Calculated properties

## Mg₂NBr (R3m)
r2SCAN results
mean atomic volume: 15.6 Å³ per atom

## SnPbGe2 (Pmc21), +1.6% biaxial strain in the (001) plane, other dimensions held
PET-OMAD-S (machine-learned potential) results
lowest zone-centre optic mode frequency (negative when imaginary): 24.60 1/cm

## InGaAl₂N₄ (C2/m)
G0W0+BSE results
index of refraction n at a wavelength of 589 nm accounting for electron-hole attraction: 2.513

## CoAg₂SnTe₄ (I-42m)
r2SCAN results
remark: not the ground state
average DOS within approximately ±0.2 eV of the Fermi level: 0.169 states/eV per atom
spin polarization around the Fermi energy: -20.07 %
largest local magnetic moment (spin contribution): 2.308 μB

## NiPd (R-3m)
r2SCAN results
density ρ: 10.56 g/cm³
mean nearest-neighbor separation: 2.508 Å
unit-cell edge length a: 2.667 Å
lattice parameter c: 25.27 Å
Pd-site bond length averaged over the 12 nearest neighbours: 2.691 Å

## AlB₃N₄ (P-43m), at 16 GPa
PBEsol results
lowest zone-centre optic mode frequency (negative when imaginary): 456.6 1/cm
average κ_L at 300 K: 210.3 W/(m·K)
orientation-averaged phonon thermal conductivity at 300 K for isotopically pure material: 223.2 W/(m·K)

## Rh3Pd3Zn3InGa2 (Cmm2)
r2SCAN results
average DOS within approximately ±0.4 eV of the Fermi level: 0.329 states/eV per atom
Γ-point frequency of the computational cell's topmost phonon branch: 233.8 1/cm
RhPdZnGa–RhPdZnIn mixing energy (P4mm endmembers as reference): 17.54 meV per atom

## FrNa₂AsSe₄ (I-42m)
HSE06 results
calculated lowest direct band-gap energy E_dir: 2.371 eV

## Hf₂SnBiSb₂ (Cm)
PBEsol results
polycrystalline P-wave velocity: 3.777 km s⁻¹
polycrystalline transverse sound velocity: 2.056 km s⁻¹
Θ_D (elastic): 237.2 K

## Ti₂TaCd (Fm-3m)
MS-B86bl results
enthalpy of formation: 0.10 eV/atom

## LaScCo4Ni2C2 (I4/mmm)
HSE06 results
enthalpy of formation: 0.10 eV/atom

## InBSb₂ (P-4m2), -1% uniaxial strain along [100]
TM results
mean atomic volume: 25.0 Å³ per atom

## CoAsS4 (C2/m)
PBEsol+DMFT results
largest screened d-shell local moment in the paramagnetic phase: 0.000 μB
maximum instantaneous local moment of a d shell: 1.314 μB

## Pb2Sb2O4BrCl (Amm2), +1.6% uniaxial strain along [001], other dimensions held
PBEsol results
total (electronic + ionic) dielectric constant: 28.7

## MgZrZn₂ (Fm-3m)
vdW-DF-cx results
mean atomic volume: 17.3 Å³ per atom

## CoPdNi4 (P3m1)
WC results
average DOS within approximately ±0.2 eV of the Fermi level: 1.416 states/eV per atom
spin polarization around the Fermi energy: -74.28 %
largest local magnetic moment (spin contribution): 1.773 μB

## Hg2Zn3S2Te3 (Imm2)
r²SCAN+SOC results
mean atomic volume: 27.1 Å³ per atom

## CdSc₂SiN₄ (I-42m), at 10 GPa
HSE06 results
remark: without LO-TO splitting
highest phonon wavenumber at q = 0 (without LO–TO splitting): 847 1/cm

## MgZrTiO5 (Cmc21), at 4 GPa
r2SCAN results
mean atomic volume: 12.1 Å³ per atom

## fluorite-type strontium dichloride (Fm-3m)
HSE06+D3 results
calculated E_g: 6.64 eV
measured: band gap 7.5 eV

## ZrTi₂ZnIn₂ (I4/mmm)
PBEsol results
mean atomic volume: 18.2 Å³ per atom

## Ca₄Mg (I4/m)
PBEsol results
mean atomic volume: 36.8 Å³ per atom

## hexagonal Mn3Ge (P63/mmc), -1.2% biaxial strain in the (11-20) plane
r2SCAN results
lowest zone-centre optic mode frequency (negative when imaginary): 117.7 1/cm

## A-type lanthanum sesquioxide, -3% uniaxial strain along [11-20]
optB88-vdW results
mean atomic volume: 16.5 Å³ per atom
measured: unstrained La2O3 (Ia-3): volume 18.62 Å³/atom (diffraction)